Simulation summary

Mn9Ga7Ge4 [P4mm] by r²SCAN → magnetic moment per atom 0.21 μB/atom
ScNb3O6 [P63/mcm] by r²SCAN → theoretical band gap 1.12 eV
Bi2O3 [Pccn] by GGA-PBE → average volume per atom 20.1 Å3/atom [observed: volume = 17.62 Å³/atom (293 K, diffraction)]
PdPtBr4 [C2/c] by r2SCAN+rVV10 → crystal density 6.76 g/cc, signed distance to the hull of all other phases (positive above) 0 meV atom⁻¹, E_coh 3.10 eV per atom
Zn5(ClO4)(NO3)9 [P1] by r2SCAN+rVV10 → ΔE_f -0.57 eV per atom
CaCdO2 [R-3m] by r2SCANh → magnetic moment per atom 0.00 μB/atom
Sr4NI5 [C2/m] by r²SCAN → magnetic moment per atom 0.00 μB/atom
Mn3VF8 [Cmmm] by r2SCAN+U → crystal density 3.90 g/cc, signed distance to the hull of all other phases (positive above) 1 meV atom⁻¹
La2NiBi [Pnma] by r²SCAN → crystal density 7.73 g/cc, E_coh 4.49 eV per atom
AlSeCl7 [R3m] by HSE → theoretical direct band gap 3.84 eV
gamma-KNO3 by GGA-PBE → crystal density 2.01 g/cc, signed distance to the hull of all other phases (positive above) -251 meV atom⁻¹, E_coh 4.11 eV per atom [observed: KNO3 (Pnma): cohesive energy = 1804.1 kJ/mol, or 3.7396 eV per atom (enthalpy of atomisation at 298 K); KNO3 (orthorhombic, Pnma): density = 2.109 g/cm³ (289 K)]
Na4WO5 [P-1] by GGA-PBE → crystal density 4.74 g/cc, signed distance to the hull of all other phases (positive above) -98 meV atom⁻¹, E_coh 4.81 eV per atom
LiSi2N3 [Cmc21] by r²SCAN → bulk elastic modulus 169 GPa
Ir2RuSi [Pnma] by r²SCAN → average volume per atom 13.6 Å3/atom
RbMn2Cl6 [P4/mmm] by r2SCAN+U+rVV10 → average volume per atom 26.0 Å3/atom
SrYb [Fd-3m] by r²SCAN → theoretical band gap 0.00 eV
CsSnF3 [R3m] by r2SCAN+rVV10 → average volume per atom 21.9 Å3/atom [observed: CsSnF3 (P21/c): volume = 22.72 Å³/atom (296 K, diffraction)]
TlAuTe4 [P2/c] by r2SCAN+rVV10 → crystal density 7.42 g/cc, signed distance to the hull of all other phases (positive above) 64 meV atom⁻¹, E_coh 2.76 eV per atom, DOS at E_F 0.04 per eV per atom
GdMgAu2 [I4/mmm] by r2SCAN+rVV10 → ΔE_f -0.70 eV per atom
ZnFe(CO3)2 [R-3] by r2SCAN+U → theoretical band gap 3.29 eV
Sm5CuBi3 [Pnma] by r²SCAN (remark: 4f moments left out; the magnetic order is undecided) → maximum local moment m_max 0.06 Bohr magnetons, saturation magnetization 0.03 T, magnitude of the spin polarization at the Fermi level 23 %, FM stabilisation energy against the most favourable competing order 0.0 meV per magnetic atom
Rb2CuHgCl6 [C2/c] by r2SCAN+rVV10 → maximum local moment m_max 0.58 Bohr magnetons, saturation magnetization 0.00 T, FM stabilisation energy against the most favourable competing order -2 meV per magnetic atom
HgMoF6 [R-3] by r2SCAN+U → maximum local moment m_max 1.12 Bohr magnetons, saturation magnetization 0.00 T, FM stabilisation energy against the most favourable competing order -2 meV per magnetic atom
(PH4)(HF2) [Cmme] by r2SCAN+D4 → average volume per atom 9.8 Å3/atom
LiTl2LuF6 [Fm-3m], compare: mixture by LDA against the same mixture → LDA energy relative to the mixture of competing phases 41 meV atom⁻¹
Cu2MnGeS4 [Pmn21] by r2SCAN+rVV10 → average volume per atom 18.8 Å3/atom
Sc2Zr3Os4Cl2 [P-4m2] by GGA-PBE → average volume per atom 20.3 Å3/atom
SrGaRuO5 [C2/c] by r²SCAN → average volume per atom 12.9 Å3/atom
Hf2W2Os3 [I4/mmm] by r²SCAN → ΔE_f -0.26 eV per atom
TaVI6 [P-31m] by r2SCAN+rVV10 → crystal density 5.78 g/cc, signed distance to the hull of all other phases (positive above) 16 meV atom⁻¹, E_coh 3.39 eV per atom
(101) Ti2MoAl surface [I4/mmm] by r²SCAN → surface energy 2.43 J m⁻²
Mn2CoGe2 [I4/mmm] by r²SCAN → crystal density 7.69 g/cc, signed distance to the hull of all other phases (positive above) 226 meV atom⁻¹, E_coh 3.77 eV per atom, DOS at E_F 0.44 per eV per atom